First-principles data

Formula, Symmetry, Case, experimental value, Method, Remark, ω_max(Γ) [cm^-1]
K₂PdC₂, P3̄m1, "+2.4% strain along the [0001] axis, no transverse cell relaxation", "unstrained K2PdC2 (P-3m1): highest zone-centre phonon = 1850 cm⁻¹ (powder, Raman)", vdW-DF-cx, without LO-TO splitting, 1756
PdFe, Pm3̄m, -, -, PBEsol, not the ground state; without LO-TO splitting, 180
tetragonal zirconium oxide, -, sheared by +4.5% between the [001] and [100] axes, "unstrained ZrO2 (tetragonal, P42/nmc): highest zone-centre phonon = 648 cm⁻¹ (powder, Raman spectroscopy)", PET-OMat-S (machine-learned potential), without LO-TO splitting, 626
ordered Cs₀.₅Rb₀.₅GeBr₃, P4/mmm, -, -, SevenNet-0 (machine-learned potential), without LO-TO splitting, 140
sodium tetrachloroindate (NaInCl₄), R3̄m, -, -, PBEsol, without LO-TO splitting, 306
trimagnesium diarsenide (Mg₃As₂), Pn3̄m, -, -, r2SCAN, without LO-TO splitting, 367
Sm-type metallic lithium, -, uniaxial strain ε = +1% along [0001], -, PBEsol, without LO-TO splitting, 275
CsCl-type nickel monoaluminide, -, uniaxial strain ε = -2.4% along [001], -, EAM (force field), without LO-TO splitting, 327